Compound & Symmetry & Case & Theory & Remark & Calculated VBM–CBM gap [eV] & measured \\
\hline
RuV₂Ti & F4̄3m & pressurized to 6 GPa & mBEEF & - & 0.00 & - \\
Ba2Rh2Zn & Immm & - & DFT-HSE06 & - & 0.00 & - \\
InScAg₂Br₆ & R3 & - & HSEsol+SOC & - & 3.09 & - \\
ordered In₀.₅Ga₀.₅P & P3m1 & pressurized to 0.5 GPa & DFT (LDA) & - & 0.66 & In0.5Ga0.5P (alloy, F-43m) at ambient pressure: band gap = 1.9 eV (298 K, direct, random alloy (disordered Ga/In)) \\
PtHf₂Se₃STe₂ & Cm & (001) biaxial strain, ε = +1% & DFT (LDA) & doubtful: the gap is so narrow that the bands may be crossed or inverted & 0.13 & - \\
orthorhombic TaLaO₄ & - & (010) in-plane biaxial strain of -3.6%, no out-of-plane cell relaxation & RS-DDH+SOC & - & 5.36 & - \\
PbK₂STe & P2₁/m & - & DFT-HSE06 & - & 1.66 & - \\
MgLiRbS₂ & I4̄m2 & keeping the KLiMgS₂ lattice & TPSSh & - & 4.15 & - \\
HgBr₂ & P3m1 & - & r2SCAN+rVV10 & - & 1.97 & HgBr2 (Cmc21): band gap = 3.3 eV \\
SnZrS₂Se₂ & P3̄m1 & - & DFT-HSE06 & - & 0.75 & - \\
B₃P₂Sb & P3m1 & - & DFT-r2SCAN & - & 0.40 & - \\
ordered W₀.₅Mo₀.₅Te₂ & P6̄m2 & - & DSH & - & 1.27 & - \\
WGe & P2₁3 & - & HSEsol & - & 0.00 & - \\
MgIrCu2 & P4/mmm & - & PBEsol+SOC & - & 0.00 & - \\
GeAs₄STe₆ & P3̄m1 & - & DFT-HSE06 & - & 0.50 & - \\
delafossite AlAgO₂ & R3̄m & uniaxial strain ∥ [11̄00]: -2.25%, transverse dimensions constant & SOGGA11-X & - & 4.93 & unstrained AlAgO2 (3-layer polytype, R-3m): band gap = 3.2 eV (powder, diffuse reflectance) \\